Calculated properties

Formula, Symmetry, Case, Theory, Result, observed
orthorhombic SrGeOSe2, P212121, "La substitutional on Sr (LaSr), 1-in-8 replacement", optPBE-vdW, calculated largest Eg near the Fermi energy 1.450 eV; calculated ε(lowest unoccupied) − ε(highest occupied) 0.085 eV, "undoped SrGeOSe2 (orthorhombic, P212121): band gap 3.16 eV"
monoclinic Bi12As4SbS23, Cm, -, HSE06, calculated largest Eg near the Fermi energy 0.656 eV; calculated ε(lowest unoccupied) − ε(highest occupied) 0.283 eV; largest local magnetic moment (spin contribution) 0.290 Bohr magnetons, -
tetragonal indium phosphate, I41/amd, -, DD-r²SCANH, calculated largest Eg near the Fermi energy 6.965 eV; calculated ε(lowest unoccupied) − ε(highest occupied) 6.965 eV, "InPO4 (orthorhombic, Cmcm): band gap 4.5 eV"
Be2ZnTe3, Cc, "neutral Be-on-Zn antisite, 36-atom cell", r²SCAN+D4, calculated largest Eg near the Fermi energy 2.432 eV; calculated ε(lowest unoccupied) − ε(highest occupied) 2.432 eV, -
rhombohedral AuBa2P, R3m, "S substitutional on P (SP), 1-in-7 replacement", HSE06, calculated largest Eg near the Fermi energy 1.012 eV; net spin magnetisation per cell 1 Bohr magnetons; largest local magnetic moment (spin contribution) 0.015 Bohr magnetons, -
rhombohedral ordered Cd0.5Zn0.5Te, R3m, "neutral Cd-on-Te antisite defect (CdTe) (next to 3 Cd and 1 Zn), in-plane biaxial strain of -3%, (0001) orientation (pseudocubic {111}), 28-atom simulation cell", PBEsol, calculated largest Eg near the Fermi energy 0.411 eV; calculated ε(lowest unoccupied) − ε(highest occupied) 0.411 eV, -
monoclinic LuCa4B3O10, Cm, "neutral B vacancy (VB) (site 2 of 2), 36-site supercell", r²SCAN+D4, calculated largest Eg near the Fermi energy 3.374 eV; calculated ε(lowest unoccupied) − ε(highest occupied) 1.068 eV, -
monoclinic Mo3WSe5Te3, Pm, "neutral Se-on-Te antisite defect (SeTe) (site 3 of 3), 24-site supercell", PBEsol, calculated largest Eg near the Fermi energy 0.781 eV; calculated ε(lowest unoccupied) − ε(highest occupied) 0.781 eV, -
hexagonal CaSrNI, P-6m2, -, HSE06, calculated largest Eg near the Fermi energy 3.060 eV; calculated ε(lowest unoccupied) − ε(highest occupied) 3.060 eV, -
monoclinic Al5Ga2As7, Cm, "neutral As self-interstitial (As_i), 42-site supercell", HISS, calculated largest Eg near the Fermi energy 1.457 eV; calculated ε(lowest unoccupied) − ε(highest occupied) 1.457 eV; net spin magnetisation per cell 1 Bohr magnetons; largest local magnetic moment (spin contribution) 0.349 Bohr magnetons, -
rhombohedral Al3Ga3In2N8, R3m, -, PBEsol, calculated largest Eg near the Fermi energy 1.392 eV; calculated ε(lowest unoccupied) − ε(highest occupied) 1.392 eV, -
alpha-TeO2, P41212, "Sc substituting for Te, 1 in 16", HSE06, calculated largest Eg near the Fermi energy 3.613 eV; calculated ε(lowest unoccupied) − ε(highest occupied) 0.000 eV; net spin magnetisation per cell 1 Bohr magnetons; largest local magnetic moment (spin contribution) 0.101 Bohr magnetons, "undoped TeO2 (α, P41212): optical gap 3.75 eV"
monoclinic InScGe2O7, C2, "neutral O vacancy (VO) (site 1 of 4), 33-site supercell", N12, calculated largest Eg near the Fermi energy 2.346 eV; calculated ε(lowest unoccupied) − ε(highest occupied) 2.346 eV, -
rhombohedral AgNaF6, R-3, -, LDA, calculated largest Eg near the Fermi energy 1.132 eV; calculated ε(lowest unoccupied) − ε(highest occupied) 1.132 eV, -
trigonal IrMgRbCl6, P312, "neutral Cl vacancy (VCl), 27-site supercell", HSE06, calculated largest Eg near the Fermi energy 2.834 eV; calculated ε(lowest unoccupied) − ε(highest occupied) 2.834 eV; net spin magnetisation per cell 1 Bohr magnetons; largest local magnetic moment (spin contribution) 0.648 Bohr magnetons, -
trigonal ZrHf4S6Se4, P3m1, -, RS-DDH, calculated largest Eg near the Fermi energy 1.364 eV; calculated ε(lowest unoccupied) − ε(highest occupied) 1.364 eV, -
CuAu-type copper indium sulfide, -, "As substitutional on S (AsS), 1-in-16 replacement", r2SCAN, calculated largest Eg near the Fermi energy 0.274 eV; calculated ε(lowest unoccupied) − ε(highest occupied) 0.000 eV, "undoped CuInS2 (chalcopyrite, I-42d): band gap 1.53 eV (single crystal, 300 K, spectroscopic ellipsometry)"
alpha-tin monosulfide, Pnma, -, GW (G0W0@r²SCAN), calculated largest Eg near the Fermi energy 1.312 eV; calculated ε(lowest unoccupied) − ε(highest occupied) 1.312 eV, "band gap 1.1 eV (herzenbergite, indirect)"
tetragonal ordered Mg0.625Cd0.375S, P-4, "neutral Mg self-interstitial (Mg_i), 32-site supercell", HSE06, calculated largest Eg near the Fermi energy 2.047 eV; calculated ε(lowest unoccupied) − ε(highest occupied) 0.855 eV, -
cubic lutetium fluoride, Pm-3m, "Cl substitutional on F (ClF), 1-in-24 replacement", HSE06, calculated largest Eg near the Fermi energy 7.411 eV; calculated ε(lowest unoccupied) − ε(highest occupied) 7.411 eV, -
delafossite CuInO2, R-3m, -, mBJ, calculated largest Eg near the Fermi energy 0.660 eV; calculated ε(lowest unoccupied) − ε(highest occupied) 0.660 eV, -
beta-zinc diphosphide, P21/c, "Be substitutional on Zn (BeZn) (site 1 of 2), 1-in-8 replacement", HISS, calculated largest Eg near the Fermi energy 1.834 eV; calculated ε(lowest unoccupied) − ε(highest occupied) 1.834 eV, "undoped ZnP2 (beta, monoclinic, P21/c): band gap 1.6 eV (exciton optical spectroscopy)"
tetragonal AuFrCl3, I4/mmm, "Ni substitutional on Au (NiAu) (4-fold site), 1-in-8 replacement", HSE06, calculated largest Eg near the Fermi energy 0.819 eV; calculated ε(lowest unoccupied) − ε(highest occupied) 0.819 eV; net spin magnetisation per cell 1 Bohr magnetons; largest local magnetic moment (spin contribution) 1.238 Bohr magnetons, -
monoclinic AlIn2ScO6, C2/m, "N substitutional on O (NO) (3-fold site), 1-in-24 replacement", LDA, calculated largest Eg near the Fermi energy 1.040 eV; calculated ε(lowest unoccupied) − ε(highest occupied) 1.040 eV, -